According to PET-OMAD-S (machine-learned potential), tetragonal Mg3 Rh4 Ti1 (P4/mmm) has a K_0 of 141 GPa.
According to PET-MAD-S 1.6 (machine-learned potential), cubic Bi1 In2 Sn1 Zr12 (Fm-3) has a wavenumber of the lowest-lying optical phonon at the Brillouin zone centre (negative if imaginary) of 84.72 cm⁻¹.
At the HSE03 level, Ni2Cu4Al (R3m) (-2.4% biaxial strain in the (0001) plane, other dimensions held) shows an electronic density of states near the Fermi level (within about 0.2 eV) of 0.289 states/eV per atom.
According to r2SCAN, triclinic Cu1 Mo2 O8 Zn1 (P-1) (under 8 GPa pressure) has a maximum first-shell O–neighbour separation r_max of 2.175 Å and a ΔV/V of -8.555 %.
At the SevenNet-l3i5 (machine-learned potential) level, cubic Ag1 Cd2 Sc1 (Fm-3m) shows an E_f of -0.2 eV per atom.
According to HSE06, LiIrNiGa (F-43m) has an E_f of -0.5 eV per atom.
According to PBEsol, tetragonal Co2 Mn4 Si1 Sn1 (P-4m2) (keeping the Mn4Co2SiGe lattice) has a mean NN distance of 2.388 Å and a mean distance between the tin site and the 8 closest atoms of 2.493 Å.
According to r²SCAN+rVV10, MnTe2 (R-3m) (-0.8% biaxial strain in the (0001) plane) has a total magnetic moment per atom of 1.0 Bohr magnetons per atom.
According to PBEsol+DMFT, rhombohedral Ni1 Te2 (R-3m) has a largest paramagnetic-state d-shell local moment at long times of 0.086 μ_B, a largest equal-time local magnetic moment of any d shell of 1.013 μ_B and a quasiparticle mass enhancement factor m*/m_b of 1.146.
At the r²SCAN+D3(BJ) level, trigonal Nb1 S3 Te3 Ti2 (P3m1) shows a cell volume per atom of 23 Å3/atom.
According to SG4, monoclinic Ca2 Ga1 Pt2 Sn3 (Cm) (under 0.5 GPa pressure) has an electronic density of states near the Fermi level (within about 0.2 eV) of 0.326 states/eV per atom.
At the r2SCAN level, monoclinic As2 Be4 Na1 P1 (C2/m) (remark: doubtful) shows a m_e* of 0.35 m₀.
According to r2SCAN, orthorhombic Nb2 O5 (Pmma) (biaxial ε_∥ = +1%, (001) plane) has a reciprocal of the direction-averaged inverse hole effective mass of 1.776 m₀, an E(ε) − E(0) of 3.132 meV per atom and a mean in-plane stress σ_∥ (positive = tensile) of 4.315 GPa.
At the PBEsol level, tetragonal Al4 Co5 Ge1 (P4/mmm) (ferromagnetic order) shows an electronic density of states near the Fermi level (within about 0.4 eV) of 0.537 states/eV per atom, a spin polarisation near the Fermi level of 11.02 % and a largest on-site spin moment of 0.539 μ_B.
According to r2SCAN, W2MoCo2Ni7 (C2/m) has a cell volume per atom of 12 Å3/atom.
At the rVV10 level, monoclinic ordered TiS0.5Se1.5 (P21/m) shows a modulus of rigidity (Hill average) of 15.86 GPa, an E_VRH of 42.18 GPa, a frequency of the highest optical mode at Γ in the computed cell of 348.0 cm⁻¹, a ΔE vs. Pmm2 order of -6.758 meV per atom and a VRH Poisson's ratio of 0.330.
According to PBEsol, Ce2NOCl (P2/m) has a calculated density of 6.164 g/cm3 and a mean NN distance of 2.449 Å.
According to r2SCAN, C16H22O8 (P-1) (at 1 GPa) has a computed band gap of 2.9 eV.
According to LDA, trigonal Mg1 Pb3 Se6 Sn2 (P3m1) (under uniaxial strain of -1% in the [11-20] direction) has an E(ε) − E(0) of 0.551 meV per atom and a uniaxial stress (tension positive) of -0.695 GPa.
At the BEEF-vdW level, W2ReS4Se2 (Cm) (at 1 GPa) shows an electronic density of states near the Fermi level (within about 0.2 eV) of 0.522 states/eV per atom.
At the PET-OMat-S (machine-learned potential) level, monoclinic Ag1 Co2 Ni5 (P2) (biaxial ε_∥ = +1.5%, (001) plane) shows a cell volume per atom of 12 Å3/atom.
According to r2SCAN, orthorhombic Cu1 P1 Pt1 Te2 (Cmc21) has a cell volume per atom of 22 Å3/atom.
According to PBEsol, δ-Ni5Ga3 has a cell volume per atom of 11 Å3/atom. Experiment gives it a volume of 11.92 Å³/atom (diffraction).
According to r2SCAN, trigonal C4 Hf1 Si2 W1 (P3m1) (P3m1 atomic arrangement with 40% mixed pairs) has a cell volume per atom of 12 Å3/atom.
According to r2SCAN, hexagonal In1 Pt2 (P63/mmc) (under 15 GPa pressure) has an electronic density of states near the Fermi level (within about 0.2 eV) of 0.253 states/eV per atom.
According to SevenNet-0 (machine-learned potential), tetragonal Ca1 Hf2 O6 Sr1 (P4/mmm) has an E_f of -3.3 eV per atom.
According to r2SCAN, orthorhombic As3 In7 P3 Sb1 (Imm2) (applied [100]–[001] shear of +1.12%) has an E(ε) − E(0) of 0.427 meV per atom and a shear stress σ_s of 0.434 GPa.
According to PBEsol, TlSe-type TlInSe2 has a cell volume per atom of 27 Å3/atom. Experiment gives it a volume of 27.77 Å³/atom (diffraction).
At the r²SCAN+D3(BJ) level, monoclinic ordered Ta0.5Nb0.5S2 (Pc) shows a calculated density of 5.732 g/cm3 and a mean NN distance of 2.457 Å.
At the HSE12s level, orthorhombic Co1 Cu3 Pt2 (Pmmm) shows a computed band gap of 0.0 eV.
At the GLLB-SC level, trigonal F6 Hf1 In1 Na1 (P312) (biaxial ε_∥ = +2%, (10-10) plane) (remark: doubtful) shows a m_e* of 1.26 m₀.
At the r2SCAN level, PdRu8 (I4/mmm) shows a calculated density of 12.34 g/cm3, a mean NN distance of 2.624 Å, a cell parameter a of 8.059 Å, a c-axis lattice parameter of 3.793 Å and a mean distance between the palladium site and the 12 closest atoms of 2.722 Å.